DFT results

PBE+D3 predicts that AgAlTe2 [Amm2] has a density of states within about 0.2 eV of the Fermi energy of 0.241 states/eV per atom and an average Fermi velocity of 9.188 10⁵ m/s.

MS2 gives CuAu-ordered Ga2PAs [P-4m2] a calculated electronic band gap of 1.31 eV. When GaP0.5As0.5 (alloy, F-43m) is measured, the band gap is 2.05 eV.

rVV10 gives orthorhombic BN [#42] (uniaxially strained by +1.2% along [100]) a mean atomic volume of 9.2 Å³/atom. As measured, unstrained BN (F-43m) has a volume of 5.91 Å³/atom (diffraction).

HSE06@PBE gives cubic ordered Zn2Sn0.5Si0.5O4 [#216] a calculated electronic band gap of 3.23 eV.

PET-OMat-S (machine-learned potential) predicts that trigonal ordered Hg0.5Zn0.5Se0.5Te0.5 [#156] has a softest optical mode frequency at q = 0 (negative if unstable) of 27.79 cm⁻¹.

PBEsol predicts that tetragonal LaScAl2O6 (lanthanum scandium aluminum oxide) [#121] has a mass density of 5.488 g/cm^3, a nearest-neighbor distance averaged over all atoms of 1.971 Å, a unit-cell edge length a of 5.211 Å, a c of 7.439 Å and an average of the 8 shortest interatomic distances from the Sc site of 2.385 Å.

LDA gives rhombohedral ordered Ga0.5Al1.5O3 [#146] (under biaxial strain of -0.75% in the (0001) plane) a calculated electronic band gap of 5.27 eV. Experiment gives Ga0.5Al1.5O3 (alloy, R-3c) a band gap of 7.88 eV (film, XPS energy-loss onset).

PBE predicts that orthorhombic ScHf2NbO8 (scandium hafnium niobium oxide) [#35] has a calculated smallest valence-to-conduction band gap at the same k-point of 2.702 eV.

rev-vdW-DF2 gives orthorhombic WTe2 (tungsten telluride) [#31] (under biaxial strain of -2.4% in the (001) plane) a density of states within about 0.4 eV of the Fermi energy of 0.257 states/eV per atom, an E_strained − E_unstrained of 16.33 meV/atom and a mean in-plane stress (negative in compression) of -4.422 GPa.

HSE06@PBE gives hexagonal ordered W0.5Mo0.5S2 [#187] (under biaxial strain of -1.5% in the (0001) plane) a calculated smallest valence-to-conduction band gap at the same k-point of 2.448 eV. Experimentally, unstrained W0.5Mo0.5S2 (alloy, 2H, P63/mmc) has a smallest direct gap of 1.94 eV (80 K, reflectance spectroscopy).

PBE0@PBE predicts that cubic Sr2HfSnO6 (strontium hafnium tin oxide) [#225] has a calculated smallest valence-to-conduction band gap at the same k-point of 6.540 eV.

LDA predicts that KCdSb [P4/nmm] (-2% biaxial strain in the (001) plane) (remark: doubtful: the k-mesh, or the interpolation on it, may be too coarse) has a softest optical mode frequency at q = 0 (negative if unstable) of 27.48 cm⁻¹.

rVV10 gives WMoTe4 [P-6m2] a unit-cell edge length a of 3.598 Å, a c of 14.24 Å, a mass density of 8.220 g/cm^3, a nearest-neighbor distance averaged over all atoms of 2.767 Å, a minimum first-shell coordination distance d_min of W of 2.769 Å and a longest W–neighbour distance in the first coordination sphere of 2.769 Å.

mBJ predicts that monoclinic Ga2Cd3SnO8 (gallium cadmium tin oxide) [#8] (in the unit cell of Sc2Cd3SnO8) has a calculated smallest valence-to-conduction band gap at the same k-point of 1.677 eV.

PBE+D3(BJ) predicts that 2H-WSe2 (under biaxial strain of -1% in the (0001) plane) has an E_strained − E_unstrained of 3.169 meV/atom and a mean in-plane stress (negative in compression) of -2.443 GPa.

PBEsol gives Pb3SeTe2 [P-3m1] (on the lattice of Hg3SeTe2) a nearest-neighbor distance averaged over all atoms of 2.929 Å and an average of the 6 shortest interatomic distances from the Pb site of 2.953 Å.

PBEsol predicts that monoclinic CsBSe3 [#14] (-3% strain along [010], no Poisson relaxation) (remark: doubtful: the differences between the cells may be largely numerical noise or rounding) has an electron effective mass m* of 1.05 m0.

PBEsol predicts that rhombohedral Bi2PbHfO6 (bismuth lead hafnium oxide) [#148] (external pressure of 3 GPa) has a mean atomic volume of 15.5 Å³/atom.

WC predicts that trigonal ScGa5N6 (scandium gallium nitride) [#156] has a calculated electronic band gap of 2.19 eV.

PBE predicts that orthorhombic Mg2ZnO3 (magnesium zinc oxide) [#71] (under biaxial strain of +3% in the (001) plane) (remark: doubtful) has a harmonic mean of the directional hole effective masses of 2.502 m0.

PBE gives hexagonal HfNbC2 (hafnium niobium carbide) [#187] a mass density of 9.913 g/cm^3, a nearest-neighbor distance averaged over all atoms of 2.304 Å, a unit-cell edge length a of 3.144 Å, a c of 5.780 Å and an average of the 6 shortest interatomic distances from the Hf site of 2.353 Å.

PBEsol predicts that rock salt NbC has an elastic stiffness coefficient c44 of 172.8 GPa, a ν (Hill average) of 0.227, a longitudinal sound speed in the polycrystalline material of 8.765 km s⁻¹, a vt (polycrystal) of 5.210 km s⁻¹ and a Debye temperature ΘD from the average sound velocity of 772.3 K. In experiments on NbC (Fm-3m), the C44 is 150 GPa (rock salt, single crystal), the Poisson's ratio is 0.229 and the Debye temperature is 761 K (calorimetric, per gram-atom of alloy, low-temperature heat capacity).

PBE predicts that KNaGeAs2 [Ima2] has a longest As–neighbour distance in the first coordination sphere of 2.493 Å.

PET-MAD-S 1.6 (machine-learned potential) predicts that orthorhombic GaSc5N6 (gallium scandium nitride) [#38] (remark: without LO-TO splitting) has a highest phonon wavenumber at q = 0 (without LO–TO splitting) of 688 cm⁻¹.